Simulation summary

BeAl2SiN4 (I-4), (112) surface by r2SCAN+rVV10 => surface energy per unit area 3.22 J m-2
MoTc2C2 (P63/mmc) by r²SCAN => ρ_calc 9.51 g/cm³, formation energy with respect to competing phases 286 meV per atom, cohesive energy (E_coh) 6.50 eV/atom, density of states at the Fermi energy 0.69 per eV per atom
HfB2O5 (P1) by r²SCAN => G-modulus 107 GPa, Young's modulus 268 GPa
Er3AsSeS (Imm2) by r2SCAN+rVV10 => ρ_calc 8.66 g/cm³, formation energy with respect to competing phases 12 meV per atom, density of states at the Fermi energy 0.36 per eV per atom
thallium indium sulfide-II by PBEsol => high-frequency dielectric constant ε∞ 10.92, frequency of the lowest-lying optic mode at the zone centre 46 cm⁻¹, top of the phonon spectrum at Γ with the LO–TO correction applied 271 cm⁻¹, average In BEC 4.16 e, refractive index for light polarised along the slowest principal axis 3.66; vs measured: TlInS2 (C2/c): electronic permittivity 6.55 (in the basal plane, 300 K, Wemple-DiDomenico fit to the visible and near-infrared index)
PbBi3 (C2/m), start: r²SCAN by G0W0 from r2SCAN => G0W0 electron lifetime at 2 eV 13.3 fs, G0W0 electron inelastic mean free path at 2 eV 12.1 nm, G0W0 hole lifetime at 2 eV 8.0 fs, hole λ_inel (2 eV, G₀W₀) 6.0 nm, G0W0 electron inelastic mean free path at 5 eV 1.5 nm
LiFeAs (lithium iron arsenide) (I-4m2) by r²SCAN => largest atomic magnetic moment 3.13 μ_B, spontaneous magnetization 0.00 T, absolute value of the spin polarization at EF 0.00 %, energy advantage of parallel spin alignment over the best alternative arrangement -189 meV per magnetic atom
LiFeSi2 (Fm-3m) by r²SCAN => magnetic moment 0.00 μ_B/atom